DFT results

With HSE06, we obtain for a substitutional Co impurity at the Zn site (CoZn) (site 2 of 2) in 4H-ZnS (1 of 16 replaced) a substitution energy of 0.0 eV.

Calculations on a substitutional Hf impurity at the Ca site (HfCa) in cubic intermetallic CaPtPdIn (#216) (1 of 8 replaced) with r²SCAN+SOC yield a substitution energy of -1.1 eV.

With vdW-DF-C09, we obtain for a substitutional Au impurity at the Al site (AuAl) (site 1 of 3) in hexagonal intermetallic WAl₅ (#182) (1 of 30 replaced) a density of states within about 0.4 eV of the Fermi level of 0.288 states/eV per atom.

With SevenNet-l3i5 (machine-learned potential), we obtain for a neutral Au antisite on the Ag site (AuAg) (site 1 of 7) in orthorhombic intermetallic AuAg₁₂Sn₃ (#38) (relative to the pure elements, supercell of 32 atoms) a formation energy of -0.1 eV.

With HSE06, we obtain for orthorhombic intermetallic FrNa₂Bi (#59) (remark: doubtful: the gap is so narrow that the bands may be crossed or inverted) a computed smallest direct gap of 0.191 eV.

With PBEsol, we obtain for a substitutional Al impurity at the Zn site (AlZn) in tetragonal ordered Cd₀.₅Zn₀.₅O (#122) (1 of 8 replaced) a substitution energy of -3.8 eV.

With PBEsol, we obtain for a substitutional Al impurity at the Pt site (AlPt) in CuAu-I-type PtMn (1 of 16 replaced) (remark: doubtful: the run may have ended in a false, metastable or unconverged electronic or spin state) a lattice constant a of 2.720 Å, a lattice constant c of 3.740 Å, a mean distance from the doped site to its 12 nearest neighbours of 2.693 Å and a change in volume per atom of -0.395 %.

With HSEsol, we obtain for L12 TiIr3 (Pm-3m) a density of states within about 0.4 eV of the Fermi level of 0.499 states/eV per atom.

With TM, we obtain for a (010) film of HfAuN (about 10 Å thick (on the ordered crystal's own axes), with Hg for the outermost Au) a density of states within about 0.2 eV of the Fermi level of 0.208 states/eV per atom.

With HSE06, we obtain for orthorhombic NaGaCl₄ (sodium gallium chloride) (#19) (remark: doubtful: it includes the strain energy of another functional's geometry) a formation energy of -1.5 eV per atom.

Calculations on monoclinic intermetallic Nb₂Ni₃ (#12) with PBEsol yield a volume of 13 Å³ per atom.

With MACE-MPA-0 (machine-learned potential), we obtain for monoclinic CaLaAgSe₃ (calcium lanthanum silver selenide) (#11) a bulk modulus of 43 GPa.

Calculations on a substitutional Al impurity at the Sn site (AlSn) in trigonal AuSnAs (gold tin arsenide) (#156) (1 of 9 replaced) with HSE06 (remark: doubtful: it includes the strain energy of another functional's geometry) yield a substitution energy of -0.3 eV.

As measured, WO3 (P4/nmm) has a volume of 13.83 Å³/atom (diffraction). Calculations on tetragonal WO₃ (#129) with PBEsol yield a volume of 14 Å³ per atom.

Calculations on the (11-20) surface of SrCaAg2As2 (P-3m1) (11.1 Å film) with HSE06 yield an ionization potential of 4.0 eV.

With mBEEF, we obtain for Ru2Co3 (C2/m) a density of states within about 0.2 eV of the Fermi level of 0.871 states/eV per atom, a spin polarisation near the Fermi level of 13.96 % and a largest spin moment on one atom of 1.887 μB.

With r2SCAN, we obtain for the (100) surface plane of tetragonal intermetallic RuNiCuAl₂ (#107) (5.9 Å thick layer) a work function of 4.1 eV.

With HSE06, we obtain for the (100) surface plane of monoclinic intermetallic SrZn₂Sn₂ (#11) (9.4 Å thick layer) (remark: doubtful: it includes the strain energy of another functional's geometry) a surface energy of 0.6 J/m².

With LDA+U, we obtain for triclinic CoSb₂O₃Br₂ (#2) (remark: not the ground state) a largest spin moment on one atom of 2.583 μB.

Calculations on a substitutional Hf impurity at the Y site (HfY) in monoclinic KYSiS₄ (#4) (1 of 4 replaced) with PET-OMat-S (machine-learned potential) yield a substitution energy of 2.0 eV.

With r²SCAN+SOC, we obtain for monoclinic intermetallic BaSrPt₂Al₃ (#8) a density of states within about 0.4 eV of the Fermi level of 0.446 states/eV per atom and an energy of mixing from Sr2Pt2Al3 and Ba2Pt2Al3 in the C2/m structure of 14.40 meV/atom.

With r2SCAN, we obtain for a substitutional Cu impurity at the Zn site (CuZn) in hexagonal Nb₄ZnSnC₂ (niobium zinc tin carbide) (#187) (1 of 4 replaced) a substitution energy of 0.7 eV.

Calculations on monoclinic intermetallic Ni₅Pt₃Pd₆Al₂ (#5) with SevenNet-l3i5 (machine-learned potential) yield a formation energy of -0.3 eV per atom.

Calculations on neutral H at an interstitial site (Hᵢ) in monoclinic Mg₃Pb₄Se₇ (magnesium lead selenide) (#12) (relative to the pure elements, supercell of 42 atoms) with GAM (remark: doubtful: it includes the strain energy of another functional's geometry) yield a formation energy of 1.8 eV.